Calculated properties

cubic LaAlO3 (space group Pm-3m), -1% biaxial strain in the (001) plane by revPBE+D3(BJ) (remark: without LO-TO splitting) -> highest phonon wavenumber at q = 0 (without LO–TO splitting) 716 cm-1
TlInZr2O6 (space group Amm2) by SevenNet-0 (machine-learned potential) (remark: without LO-TO splitting) -> highest phonon wavenumber at q = 0 (without LO–TO splitting) 765 cm-1
SnZnTe2 (space group R-3m) by DFT-PBEsol (remark: without LO-TO splitting) -> highest phonon wavenumber at q = 0 (without LO–TO splitting) 145 cm-1
Cs2AgBiBr6 (space group Fm-3m), -2.25% [111] uniaxial strain by DFT-PBEsol (remark: without LO-TO splitting) -> highest phonon wavenumber at q = 0 (without LO–TO splitting) 177 cm-1; vs measured: unstrained Cs2AgBiBr6 (Fm-3m): highest zone-centre phonon 177.3 cm⁻¹ (single crystal, multi-wavelength Raman spectroscopy)
Cd4Zn2SeS5 (space group P3m1) by Stillinger-Weber (force field) (remark: without LO-TO splitting) -> highest phonon wavenumber at q = 0 (without LO–TO splitting) 443 cm-1
zinc-blende Si0.5Ge0.5 by GFN1-xTB (tight binding) (remark: without LO-TO splitting) -> highest phonon wavenumber at q = 0 (without LO–TO splitting) 332 cm-1; vs measured: Si0.5Ge0.5 (diamond-type random alloy, Fd-3m): highest zone-centre phonon 490 cm⁻¹ (film, 300 K, Raman scattering)
RuRhCo2 (space group C2/m) by PET-OMat-S (machine-learned potential) (remark: without LO-TO splitting) -> highest phonon wavenumber at q = 0 (without LO–TO splitting) 240 cm-1
Al2InGaO6 (space group P-3m1) by DFT-PBEsol (remark: without LO-TO splitting) -> highest phonon wavenumber at q = 0 (without LO–TO splitting) 743 cm-1
SnMoTe4, isolated sheet by DFT-PBE (remark: without LO-TO splitting) -> highest phonon wavenumber at q = 0 (without LO–TO splitting) 223 cm-1
Sn3Hf3N8 (space group Imm2) by MACE-MPA-0 (machine-learned potential) (remark: without LO-TO splitting) -> highest phonon wavenumber at q = 0 (without LO–TO splitting) 718 cm-1
HfSn3Se8 (space group Pmmm) by SevenNet-l3i5 (machine-learned potential) (remark: doubtful: it relaxed to a cell whose proportions differ from the given one's by over 8%; without LO-TO splitting) -> highest phonon wavenumber at q = 0 (without LO–TO splitting) 174 cm-1
LaYS3 (space group P3m1) by DFT-PBE (remark: without LO-TO splitting) -> highest phonon wavenumber at q = 0 (without LO–TO splitting) 279 cm-1
ordered ZnSe0.5Te0.5 (space group P3m1) by PET-OMat-S (machine-learned potential) (remark: without LO-TO splitting) -> highest phonon wavenumber at q = 0 (without LO–TO splitting) 197 cm-1
ordered W0.5Mo0.5O3 (space group P4mm), (001)-plane biaxial strain: +0.75% by DFT-PBE (remark: without LO-TO splitting) -> highest phonon wavenumber at q = 0 (without LO–TO splitting) 960 cm-1
RbYOS (space group Pmm2) by DFT-PBEsol (remark: without LO-TO splitting) -> highest phonon wavenumber at q = 0 (without LO–TO splitting) 424 cm-1
HfSSe, isolated sheet by DFT-PBEsol (remark: without LO-TO splitting) -> highest phonon wavenumber at q = 0 (without LO–TO splitting) 310 cm-1
Na2PdAs2 (space group Cmcm) by PET-OMat-S (machine-learned potential) (remark: without LO-TO splitting) -> highest phonon wavenumber at q = 0 (without LO–TO splitting) 276 cm-1
α-PbO, (001)-plane biaxial strain: -1.5% by PBE+D3(BJ) (remark: without LO-TO splitting) -> highest phonon wavenumber at q = 0 (without LO–TO splitting) 418 cm-1
Zr4CAs4 (space group I4/mmm) by DFT-PBE (remark: without LO-TO splitting) -> highest phonon wavenumber at q = 0 (without LO–TO splitting) 355 cm-1
CsLaHf2Se6 (space group P-6m2) by PET-OMat-S (machine-learned potential) (remark: without LO-TO splitting) -> highest phonon wavenumber at q = 0 (without LO–TO splitting) 229 cm-1
wurtzite GaSb (space group P63mc), -1.5% uniaxial strain along [11-20] by SevenNet-0 (machine-learned potential) (remark: without LO-TO splitting) -> highest phonon wavenumber at q = 0 (without LO–TO splitting) 184 cm-1; vs measured: GaSb (F-43m): highest zone-centre phonon 226 cm⁻¹ (by Raman scattering, on a bulk sample)
Ca4BiAs (space group I4mm), under 1.5 GPa by PET-OMAD-S (machine-learned potential) (remark: without LO-TO splitting) -> highest phonon wavenumber at q = 0 (without LO–TO splitting) 235 cm-1
InGa4AlP6 (space group P3m1) by MACE-MPA-0 (machine-learned potential) (remark: without LO-TO splitting) -> highest phonon wavenumber at q = 0 (without LO–TO splitting) 419 cm-1
NaLiTa2O6 (space group Cmmm) by MACE-MPA-0 (machine-learned potential) (remark: without LO-TO splitting) -> highest phonon wavenumber at q = 0 (without LO–TO splitting) 896 cm-1
Sr2HfO4 (space group I4/mmm), on the lattice of Sr2TiO4 by DFT-r2SCAN (remark: without LO-TO splitting) -> highest phonon wavenumber at q = 0 (without LO–TO splitting) 814 cm-1
antifluorite Mg2Sn (space group Fm-3m) by PET-OMAD-S (machine-learned potential) (remark: without LO-TO splitting) -> highest phonon wavenumber at q = 0 (without LO–TO splitting) 210 cm-1; vs measured: highest zone-centre phonon 221 cm⁻¹ (antifluorite, ceramic, 300 K, Raman spectroscopy)
K2Ag2GeSe4 (space group Fddd) by DFT-PBE (remark: without LO-TO splitting) -> highest phonon wavenumber at q = 0 (without LO–TO splitting) 269 cm-1
TiSi (space group Cmmm) by DFT (LDA) (remark: without LO-TO splitting) -> highest phonon wavenumber at q = 0 (without LO–TO splitting) 371 cm-1
NaC12, isolated sheet by DFT-PBEsol (remark: doubtful: differences from other cells or methods may come from unequal k-meshes, smearings or other settings; without LO-TO splitting) -> highest phonon wavenumber at q = 0 (without LO–TO splitting) 1550 cm-1
LaYAl2O6 (space group Imm2) by DFT-r2SCAN (remark: without LO-TO splitting) -> highest phonon wavenumber at q = 0 (without LO–TO splitting) 763 cm-1
marcasite-type RuAs2, ε_biax = +3% in the (001) plane, all other strains zero by DFT-PBE (remark: without LO-TO splitting) -> highest phonon wavenumber at q = 0 (without LO–TO splitting) 263 cm-1
BaSi2 (space group P4132), lattice parameters set to SrSi2 values by PET-OMat-S (machine-learned potential) (remark: without LO-TO splitting) -> highest phonon wavenumber at q = 0 (without LO–TO splitting) 391 cm-1; vs measured: BaSi2 (orthorhombic, Pnma): highest zone-centre phonon 486 cm⁻¹ (film, Raman microscopy)